1. SnF4 (space group I4/mmm), -1.6% biaxial strain in the (001) plane: SCAN me* 0.55 m₀
2. Mg5ZnO6 (space group P-3m1): DFT (PBE) me* 0.42 m₀
3. GaB2N2P (space group P3m1), at 10 GPa: DFT-LDA me* 0.40 m₀
4. cubic CaTiO3 (space group Pm-3m), at 1.5 GPa: DFT (PBE) me* 0.54 m₀
5. CSi2O6 (space group C2): RPBE me* 0.55 m₀
6. Zn2TiGeO6 (space group R3): DFT (PBE) me* 0.91 m₀
7. TaNbO5 (space group P2/m), +1.2% biaxial strain in the (001) plane: DFT (PBEsol) (remark: doubtful) me* 1.37 m₀
8. Hf3Zr2O10 (space group R-3m), +4.5% biaxial strain in the (10-10) plane, other dimensions held: DFT (PBEsol) me* 1.01 m₀
9. WMo3S8 (space group Imm2), -1.5% biaxial strain in the (010) plane: GFN1-xTB (tight binding) (remark: doubtful) me* 1.16 m₀
10. Mg3Zn5O8 (space group Pm), +2% uniaxial strain along [001]: PW91 me* 0.24 m₀
11. Pb2SSe (space group Amm2): rSCAN (remark: doubtful) me* 0.17 m₀
12. Ga2AlN3 (space group C2/m): DFT (PBE) me* 0.23 m₀
13. cubic perovskite PbSnO3 (space group Pm-3m): DFT (PBEsol) me* 0.24 m₀
14. LaTiNO2 (space group Pmma), at 15 GPa: DFT-LDA me* 0.44 m₀
15. beta-silicon nitride (space group P63/m), +2% biaxial strain in the (10-10) plane: PW91 me* 0.50 m₀ [measured: Si3N4 (amorphous): electron mass 0.5 m_e (film, approximate value)]
16. zincblende cadmium selenide (space group F-43m): DFT (r2SCAN) me* 0.09 m₀ [measured: CdSe (F-43m): electron mass 0.119 m_e (film, doped, 10.5 nm, 4.2 K, cyclotron resonance)]
17. LaLuTa2O8 (space group P2), on the lattice of YLuTa2O8: DFT (PBEsol) me* 1.71 m₀
18. Sn3V2O8, two-dimensional (2D) nanosheet: DFT (PBEsol) me* 1.25 m₀
19. CsPbBr2Cl (space group P4/mmm), -0.8% biaxial strain in the (100) plane: DFT (PBEsol) me* 0.19 m₀
20. InAlMgO4 (space group R3m): DFT (PBE) me* 0.30 m₀
21. LiPb2O6I (space group Fm-3m), -1.5% biaxial strain in the (111) plane: AM05 me* 0.80 m₀
22. ferroelectric lithium niobate: AM05 (remark: doubtful) me* 1.09 m₀
23. Sc3In2N5 (space group I4/mmm): r2SCAN+D3(BJ) me* 0.30 m₀
24. hafnium titanate (space group Pmn21), -3% uniaxial strain along [010]: DFT (PBEsol) me* 2.38 m₀
25. cubic perovskite YAlO3 (space group Pm-3m): DFT (PBE) me* 0.46 m₀
26. Cs5RbBr6 (space group P-3m1): PBE+D3(BJ) me* 0.39 m₀
27. Ge7Si9 (space group Pm), +1.2% biaxial strain in the (010) plane: DFT (PBEsol) me* 0.24 m₀
28. Ca2HfPbO6 (space group P4/mmm), on the lattice of Ca2TiPbO6: TPSS me* 0.26 m₀
29. NaSr3BiO6 (space group R-3c): WC me* 0.43 m₀
30. Pb5SeTe4 (space group R-3m): DFT-LDA (remark: doubtful) me* 0.11 m₀
31. Ga4Se3S (space group P3m1), +2% biaxial strain in the (0001) plane: optB86b-vdW me* 0.10 m₀
32. ScGaN2 (space group P3m1): DFT-LDA me* 0.22 m₀